First-principles data

chalcopyrite AgInS₂ (I4̄2d, #122), +1% strain applied along the [100] axis; HISS; volume: 24.5 Å³/atom [measured: unstrained AgInS2 (I-42d): volume = 24.16 Å³/atom (diffraction)]
ordered Ta₁.₅Nb₂.₅Pt (Amm2, #38); HSE06; density of states within about 0.4 eV of the Fermi level: 0.837 states/eV per atom; energy of mixing from Nb4Pt and Ta4Pt in the Fmmm structure: 0.715 meV/atom
Al₄N₃P (I4̄2m, #121), using the Ga₄N₃P cell parameters; HSE06; calculated band gap: 1.94 eV
Sb₃SeTe₂Y₆ (C2/m, #12); PBEsol; formation energy: -1.40 eV/atom
Pd3Te2 (R32); LDA; density of states within about 0.2 eV of the Fermi level: 0.319 states/eV per atom
C₂CrTi (R3m, #160); PBEsol; lowest optical phonon at the zone centre (negative if imaginary): 275.0 cm⁻¹
CdInSbSe (R3m, #160), using the CdGaSbSe cell parameters; r²SCAN; calculated band gap: 0.20 eV
Fr2KYI6 (Fm-3m); PBEsol (remark: doubtful); electron effective mass: 1.02 m_e
In₂Se₄Zn (P4̄2m, #111); TASK; electron effective mass: 0.19 m_e
CdMgS2 (Pmn21); vdW-DF3-opt1; volume: 23.7 Å³/atom
ordered Cd₀.₂Zn₀.₈Se₀.₆Te₀.₄ (Imm2, #44); LDA; formation energy: -0.53 eV/atom
Sr2FeAgO6 (R-3); MACE-MPA-0 (machine-learned potential) (remark: doubtful: the cell is unstable against strain in DFT); elastic constant C11: 75.76 GPa; elastic constant C12: 189.4 GPa; elastic constant C13: 74.44 GPa; elastic constant C33: 182.0 GPa; elastic constant C44: -33.38 GPa
YScIn2N4 (R-3m); r²SCAN; volume: 12.8 Å³/atom
gamma′-AlNi₃ (Pm3̄m, #221), -1% strain applied along the [001] axis; PET-OMat-S (machine-learned potential); volume: 11.2 Å³/atom
Heusler TiCo2Al (Fm-3m), +1% uniaxial strain along [110]; r²SCAN; density: 6.527 g/cm³; mean distance to the nearest neighbour: 2.506 Å; shortest distance from Co to its first shell of neighbours: 2.506 Å; longest distance from Co to its first shell of neighbours: 2.525 Å; mean transverse strain: -0.218 %
Ni6Au3ZnCu2 (C2/m); r²SCAN (remark: doubtful); highest zone-centre vibration of the computed cell: 246.3 cm⁻¹; energy of mixing from Ni2AuZn and Ni2AuCu in the P4/mmm structure: 8.459 meV/atom